Calculated properties

Calculations on Pb2SiGe3 in Cm, monoclinic (+3.6% uniaxial strain parallel to [001]) with DFT (LDA) yield a volume of 26.5 Å^3/atom.
With DFT (r2SCAN), we obtain for Fe3CoMn3 in Cm (-0.5% biaxial strain in the (100) plane) (remark: doubtful) a volume of 10.1 Å^3/atom.
With DFT (PBE), we obtain for zirconium titanium selenide (ZrTiSe4) in P-4m2, tetragonal a volume of 23.2 Å^3/atom. Measurements on ZrTiSe4 (P2/m) find a volume of 23.13 Å³/atom (diffraction).
Calculations on Pr3Mn2Sb3O14 in R-3m with PBE+U yield a volume of 13.6 Å^3/atom.
With PBE+U, we obtain for gadolinium nickel silicide (Gd3Ni6Si2) in Im-3m, cubic a volume of 15.6 Å^3/atom.
Calculations on magnesium zinc oxide (MgZnO2) in Pmn21, orthorhombic ((001)-plane biaxial strain: -1%) with rigid-ion Morse (force field) yield a volume of 11.8 Å^3/atom.
Calculations on Li2AuSn intermetallic in F-43m, cubic with DFT (PBEsol) yield a volume of 16.8 Å^3/atom. In experiments on it, the volume is 16.68 Å³/atom (diffraction).
With MACE-MPA-0 (machine-learned potential), we obtain for AgMgBO3 in P63/mmc a volume of 10.9 Å^3/atom.
With DFT (PBE), we obtain for MgCdZn2O4 in P1 (P1 order with 60% unlike pairs) a volume of 13.4 Å^3/atom.
Calculations on rock-salt LaSe in Fm-3m with DFT (r2SCAN) yield a volume of 28.4 Å^3/atom. In experiments on it, the volume is 27.82 Å³/atom (diffraction).
Calculations on cesium lithium copper chloride (CsLiCu2Cl6) in I-4m2, tetragonal (at 1.5 gigapascals) with DFT (LDA) yield a volume of 20.4 Å^3/atom.
Calculations on ZrSeTe in R3m with PBE+D3(BJ) yield a volume of 27.0 Å^3/atom.